Calculated properties

With rev-vdW-DF2, we obtain for Na2In2GeS6 (No. 9) a volume of 25.4 Å3/atom. As measured, it has a volume of 25.07 Å³/atom (293 K, diffraction). With vdW-DF2, we obtain for AuBe5-type ZrNi5 (F-43m) a magnetization M of 0.06 μB/atom. With optB88-vdW, we obtain for CsLu7S11 (No. 64) a volume of 25.1 Å3/atom. When it is measured, the volume is 25.13 Å³/atom (293 K, diffraction). With HSE06 hybrid DFT, we obtain for BiTeCl (No. 186) a formation enthalpy of -0.63 eV per atom. Measurements on it find a formation enthalpy of -165.2 kJ/mol (298 K, from decomposition vapour pressure data). Calculations on hcp Lu with DFT-LDA yield a c33 of 112 GPa, a c44 of 36.4 GPa and a c66 of 37.9 GPa. In the lab, Lu (P63/mmc) shows a C33 of 80.86 GPa (hcp, single crystal, 300 K), a C44 of 26.79 GPa (hcp, single crystal, 300 K, adiabatic) and a C66 of 29.12 GPa (hcp, single crystal, 77.2 K). With rev-vdW-DF2, we obtain for half-Heusler TiCoSb (F-43m) a lattice constant a of 5.859 Å. Measurements on TiCoSb (F-43m) find a = 5.872 Å (MgAgAs type (half-Heusler)). Calculations on rocksalt CsF (No. 225) with DFT (PBE) yield a computed energy gap of 5.28 eV. In experiments on it, the band gap is 9.9 eV. With vdW-DF-cx, we obtain for Bi2I4O13 (No. 19) a formation enthalpy of -0.68 eV per atom. With r2SCAN+rVV10, we obtain for H3PO4 (No. 14) a volume of 9.4 Å3/atom. Experimentally, it has a volume of 9.51 Å³/atom (295 K, diffraction). With HSE06+D3, we obtain for bixbyite Y2O3 a volume of 14.5 Å3/atom. As measured, it has a volume of 14.87 Å³/atom (diffraction). With rev-vdW-DF2, we obtain for BaMgF4 (No. 36) a volume of 14.7 Å3/atom. Experimentally, it has a volume of 14.43 Å³/atom (10 K, diffraction). Calculations on BaNd2ZnO5 (I4/mcm) with r2SCANh yield a static dielectric constant ε0 of 23.3. In experiments on it, the static permittivity is 22.6 (ceramic, at 8.9 GHz).